DFT results

crystal, space group, system, lab value, functional, remark, result
Y3PS2, P-3m1, "neutral P_i, 24-atom supercell, elemental reference states", -, DFT-r2SCAN, -, energy of formation 2.49 eV
Nb2MoN3, P-6m2, "neutral Mo_Nb (site 2 of 3), cell size N_atoms = 48", -, DFT-HSE06, -, "near-Fermi-level density of states (DOS, window half-width ≈ 0.4 eV) 0.365 states/eV per atom"
YPt2Zn, P4/mmm, "neutral V_Pt, 32-atom supercell, elemental reference states", -, DFT-HSE06, doubtful: it includes the strain energy of another functional's geometry, energy of formation 2.00 eV
Mg2FePd9, P4/mmm, "neutral Mg_Pd (site 3 of 4), cell size N_atoms = 48", -, DFT-PBEsol, doubtful, total magnetization of the cell 15.52 Bohr magnetons
AuIn, Cmcm, "(001) surface plane, 6.4 Å thick", -, DFT-r2SCAN, -, "near-Fermi-level density of states (DOS, window half-width ≈ 0.2 eV) 0.448 states/eV per atom"
GeO2, C2/c, -, GeO2 (P42/mnm): volume = 9.22 Å³/atom (diffraction), SevenNet-l3i5+D3(BJ) (machine-learned potential), -, atomic volume 13.3 A^3/atom
CsRbO, R3m, -, -, SevenNet-l3i5 (machine-learned potential), -, min. optical phonon freq. at Γ (imag. as negative) 53.79 1/cm
Zn2PN3, Cmc2_1, "Se_P, 1 of 6 replaced", -, DFT-PBEsol, -, substitution energy 5.80 eV
ScIBr, P2_1/m, "sheet, 2-layer slab", -, r2SCAN+D3(BJ), -, average nearest-neighbor distance 2.796 Å; thickness t measured between outermost atomic centres 10.77 Å; average interlayer distance d 7.004 Å
SnCo3Ge2, P6/mmm, "Zn_Sn, 1 of 6 replaced", -, r2SCAN+SOC, -, "near-Fermi-level density of states (DOS, window half-width ≈ 0.4 eV) 0.632 states/eV per atom"
SrZnSb2, I4/mmm, "neutral Zn_Sb (8-fold site), 40-atom supercell, elemental reference states", -, optB88-vdW, doubtful: it includes the strain energy of another functional's geometry, energy of formation 0.49 eV
Ir3Zn, I4/mmm, "(100) surface plane, 7.6 Å thick", -, DFT-PBEsol, -, surface energy σ 2.77 J m⁻²
MnCo2, Cmcm, "(001) surface, 5.8 Å film", -, PBEsol+DMFT, -, maximum PM-phase persistent d-shell moment 2.645 Bohr magnetons; maximum instantaneous local moment of a d shell 3.117 Bohr magnetons
CsRb4Br5, I4/mmm, "(001) surface plane, 17.3 Å thick", -, HISS+SOC, -, electron affinity (EA) 1.21 eV
LiBiF4, I41/a, -, -, DFT-HSE06, -, computed electronic band gap 6.26 eV
Sc6Ga2N, Fm-3m, -, -, DFT-r2SCAN, -, computed electronic band gap 0.00 eV